DFT results

ordered Zn<sub>0.5</sub>Cd<sub>0.5</sub>In<sub>2</sub>Se<sub>4</sub> (space group C2) / r2SCAN meta-GGA / directionally averaged hole effective mass (harmonic mean) 0.339 m₀
Sc2Ge2Se5, sheet, +1% biaxial strain in its plane / r2SCAN+rVV10 / electron affinity (EA) 4.91 eV
TaNbC2 (space group Pmm2) / DFT (PBEsol) / bulk modulus 299 GPa
chromium dichloride (CrCl<sub>2</sub>) (space group Pnn2), -1.6% biaxial strain in the (001) plane / SevenNet-0 (machine-learned potential) / volume 24.2 Å^3/atom [observed: unstrained CrCl2 (Pnnm): volume 22.88 Å³/atom (diffraction)]
ordered InSb<sub>0.5</sub>As<sub>0.5</sub> (space group P-4m2), P-4m2 order with 33% unlike pairs / DFT (PBE) / volume 33.0 Å^3/atom
ordered Ga<sub>0.5</sub>In<sub>0.5</sub>N (space group P3m1) / DFT (PBEsol) / formation energy per atom -0.25 eV/atom
SrInGe (space group Pnma) / DFT (PBEsol) / volume 26.2 Å^3/atom
ordered AlSeCl<sub>0.5</sub>Br<sub>0.5</sub> (space group Pmm2), -1.2% biaxial strain in the (001) plane / PBE+D3 / calculated smallest valence-to-conduction band gap at the same k-point 1.404 eV
zinc blende indium monobismuthide, -2.4% biaxial strain in the (110) plane, other dimensions held / DFT-LDA (remark: doubtful) / electronic DOS in a window of about ±0.2 eV centered on the Fermi energy 0.121 states/eV per atom
Sn<sub>3</sub>PtTe<sub>8</sub> (space group C2/m) / DFT-LDA / volume 28.5 Å^3/atom
AlB5N3Sb3 (space group C2) / r2SCAN+rVV10 / calculated smallest valence-to-conduction band gap at the same k-point 1.115 eV
GeSn<sub>4</sub>C (space group P3m1) / DFT (PBEsol) / volume 26.5 Å^3/atom
ordered ZnS<sub>0.5</sub>Se<sub>0.5</sub> (space group P3m1) / PBEsol+D3(BJ) / formation energy per atom -0.72 eV/atom
ordered SrZr<sub>0.5</sub>Hf<sub>0.5</sub>O<sub>3</sub> (space group Amm2), at 4 GPa / AM05 / volume 13.7 Å^3/atom
boron monoarsenide (BAs) (space group P6<sub>3</sub>/mmc), +1.5% uniaxial strain along [11-20] / DFT-LDA / volume 17.9 Å^3/atom [observed: unstrained BAs (F-43m): volume 13.63 Å³/atom (diffraction)]
CsMoIn<sub>2</sub>F<sub>6</sub> (space group Fm-3m) / DFT (PBE) / net magnetic moment μ 0.30 μ_B/atom
CdSnSi<sub>2</sub>O<sub>7</sub> (space group C2), +0.75% biaxial strain in the (001) plane / DFT (PBE) / length of lattice vector a 6.907 angstrom / b-axis length 8.705 angstrom / unit-cell edge length c 4.682 angstrom / calculated density 4.831 g cm⁻³ / avg. NN distance r<sub>NN</sub> 1.735 angstrom / shortest Sn–X distance (X in the first shell) 2.066 angstrom
Dy<sub>2</sub>NiAl<sub>12</sub> (space group P4/nbm) / DFT (PBE) / formation energy per atom -0.29 eV/atom
cobalt monoselenide (CoSe) (space group P6<sub>3</sub>/mmc) / DFT (PBEsol) / electronic DOS in a window of about ±0.2 eV centered on the Fermi energy 0.922 states/eV per atom / ⟨v<sub>F</sub>⟩ 3.237 10⁵ m/s
Mo<sub>6</sub>SbS<sub>8</sub> (space group R-3), +3% biaxial strain in the (0001) plane / GFN1-xTB (tight binding) / electronic DOS in a window of about ±0.4 eV centered on the Fermi energy 0.613 states/eV per atom / E(ε) − E(0) 16.16 meV atom⁻¹ / avg. in-plane stress (+ = tension) 3.936 GPa
BiBa<sub>2</sub>NbO<sub>6</sub> (space group P4/mmm) / r2SCAN meta-GGA / volume 15.8 Å^3/atom
α-aluminium trifluoride (space group R-3c), +2% biaxial strain in the (0001) plane / DFT (PBEsol) / calculated band gap E<sub>g</sub> 7.52 eV [observed: unstrained AlF3 (R-3c): band gap 11.0 eV (approximate value)]
NaMnBi (space group P4/nmm), +1.5% biaxial strain in the (110) plane / vdW-DF-cx / net magnetic moment μ 0.00 μ_B/atom
PbSnSeTe (space group P4/mmm) / DFT-LDA / volume 29.0 Å^3/atom
Pb<sub>3</sub>SeTe<sub>2</sub> (space group P-3m1) / DFT-LDA / calculated band gap E<sub>g</sub> 0.39 eV
CoAgSn<sub>2</sub> (space group Pmn2<sub>1</sub>) / PET-OMat-S (machine-learned potential) (remark: without LO-TO splitting) / top zone-centre optical mode 230 cm^-1
ordered Mg<sub>0.25</sub>Cd<sub>0.25</sub>Zn<sub>0.5</sub>O (space group Pm), +1.5% shear strain between [100] and [010] / DFT (PBEsol) / effective mass of electrons 0.16 m₀
Au<sub>5</sub>CuSn<sub>6</sub> (space group P-3m1) / r2SCAN meta-GGA / volume 22.2 Å^3/atom
ordered Ta<sub>1.5</sub>Nb<sub>0.5</sub>O<sub>5</sub> (space group Amm2), -0.8% biaxial strain in the (001) plane / DFT (PBEsol) / calculated band gap E<sub>g</sub> 2.75 eV
AuNi2Sn (space group Ama2), on the lattice of AuCu2Sn / DFT (PBEsol) / avg. NN distance r<sub>NN</sub> 2.633 angstrom / average Ni-site bond length (12 nearest neighbors) 2.797 angstrom
LiMgH<sub>2</sub> (space group P4/mmm), at 10 GPa / PET-OMAD-S (machine-learned potential) / G<sub>H</sub> 20.63 GPa / VRH Young's modulus 56.26 GPa / C<sub>11</sub> 135.9 GPa / C<sub>12</sub> 58.17 GPa / C<sub>13</sub> 30.83 GPa / C<sub>33</sub> 114.9 GPa
Nb<sub>3</sub>W<sub>3</sub>C<sub>2</sub>N<sub>4</sub> (space group Cm), +0.75% biaxial strain in the (001) plane / r2SCAN+rVV10 / electronic DOS in a window of about ±0.4 eV centered on the Fermi energy 0.152 states/eV per atom